* C3H12AlN in R3m, +2.4% biaxial strain parallel to (11-20): v2-sregTM calculated band gap Eg 5.38 eV
* Cd2HgZnTe4 in Cm: HSE shortest Hg–neighbor distance in the first coordination shell 2.822 Å, first-shell Hg bond distance (max.) 2.835 Å
* Mo4C3 in R-3m: HSE mean density of states in a window of roughly ±0.2 eV centred on EF 0.355 states/eV per atom
* Zr2NiSi3 in Fmmm: r²SCAN unit cell dimension a 7.398 Å, lattice parameter b 7.700 Å, c-axis length 13.34 Å, mass per unit volume 5.691 g/cc, mean nearest-neighbour distance 2.389 Å
* Pd5Ag2Cu2Sn3 in Imm2, -1.2% uniaxial strain along [001]: r²SCAN unit cell dimension a 4.000 Å, lattice parameter b 12.04 Å, c-axis length 8.104 Å, mass per unit volume 10.47 g/cc, mean nearest-neighbour distance 2.734 Å, shortest Ag–neighbor distance in the first coordination shell 2.755 Å
* MnPtFe6 in P-6m2: r²SCAN mass per unit volume 9.299 g/cc, mean nearest-neighbour distance 2.563 Å, unit cell dimension a 5.244 Å, c-axis length 4.387 Å, average Mn-site bond length (12 nearest neighbors) 2.647 Å
* CePt in Cmcm, +3.6% [100] uniaxial strain: GGA-PBEsol mean atomic volume 22.6 Å³ per atom [observed: unstrained CePt (Cmcm): volume 23.78 Å³/atom (diffraction)]
* VIn3O6 in R3, no spin: GGA-PBEsol (remark: doubtful: the average over energy may be far from the value at the Fermi level itself, and can even change the other way) mean density of states in a window of roughly ±0.4 eV centred on EF 0.568 states/eV per atom
* Sb2As2Te3 in Pm, at 1.5 GPa: r2SCAN+D3(BJ) mean atomic volume 27.8 Å³ per atom
* Sc3Ta2N5O2 in I4/mmm: SCAN (remark: doubtful: it includes the strain energy of another functional's geometry) ΔEf -1.80 eV/atom
* Mg2BeCd2HgSe6 in Pm: SCAN electron band mass 0.15 mₑ
* In3BAs4 in Imm2: TASK mean density of states in a window of roughly ±0.2 eV centred on EF 0.065 states/eV per atom
* Ta2Ru2Al in P4/mbm: MACE-MPA-0 (machine-learned potential) ΔEf -0.25 eV/atom
* LaY3Zn3Ga in R-3m, R-3m-ordered, unlike-pair fraction 50%: HSE calculated band gap Eg 0.00 eV
* AgCu8 in C2/m: r²SCAN energy per atom referenced to the P-31m structure -6.13 meV/atom
* C2H6O6 in P2_1/c: MS1 electron band mass 3.74 mₑ